formula	symmetry	case	theory	remark	net spin moment [Bohr magnetons per atom]	measured
CrFe2Si3	Cmmm	-	DFT-HSE06	-	0.94	-
ZrCo5Al2	R-3m	-	HISS	doubtful: the run may have ended in a false, metastable or unconverged electronic or spin state	0.59	-
SrCrO2	P4/mmm	-	optB88-vdW	not the ground state	0.75	-
Pt3Fe4	R3	-	AM05	-	1.75	-
VCd3	Pm-3m	-1% uniaxial strain along [110]	PBEsol+SOC	not the ground state	0.67	-
CaMnWO6	P312	-	DSH	-	0.33	-
CaNi3SiGe3O12	R-3	-	PBE0	-	0.30	-
CrRhPd6	P4/mmm	-3% biaxial strain in the (110) plane	r2SCAN+rVV10	doubtful	0.00	-
Rh2CoSi	I4/mmm	-	DFT (LDA)	-	0.46	-
Ta3NbW2Co2	Pmm2	on the lattice of Ta3NbW2Ru2	r2SCAN+rVV10	-	0.32	-
NbCoNi2Al4	P4/mmm	-	DFT-PBEsol	-	0.11	-
Mn2N	Pbcn	spins ferromagnetic	DFT-PBEsol	-	1.19	-
Mn2Ir5Rh5	Pmmm	+1.5% shear strain between [010] and [100]	DFT-r2SCAN	-	0.36	-
Co3NiAl4	Im-3m	on the lattice of Co3PtAl4	DFT-r2SCAN	-	0.25	-
Eu2AuGe	Fm-3m	+1.5% shear strain between [001] and [110]	DFT-PBEsol	-	3.35	-
Ni2Pt	P-3m1	on the lattice of Ir2Pt	WC	-	0.57	-
Ta7Co	Im-3m	on the lattice of V7Co	DFT-PBEsol	-	0.00	-
Ta5Fe4Cu	P4/mmm	on the lattice of Hf5Fe4Cu	DFT-HSE06	-	0.55	-
D022 VPt3	I4/mmm	-3% uniaxial strain along [001]	TM	-	0.13	unstrained VPt3 (I4/mmm): saturation moment per atom 0.025 μB (4.2 K, high-field magnetization to 150 kOe)
WAgCoCu	F-43m	-	DFT-r2SCAN	doubtful	0.36	-
Mn3Ge	P63/mmc	+1.6% uniaxial strain along [1-100]	DFT-r2SCAN	-	1.41	unstrained Mn3Ge (D0_22, I4/mmm): saturation moment per atom 0.23 μB (298 K, composition Mn3.4Ge)
Ta3Mn7FeAl	P3m1	-	DFT-PBEsol	-	0.11	-
FeMn2Ni	P2/m	on the lattice of FePd2Ni	AM05	-	2.35	-
CaFe2BiO6	R3	spins alternating (0001) planes	MS-B86bl	-	0.15	-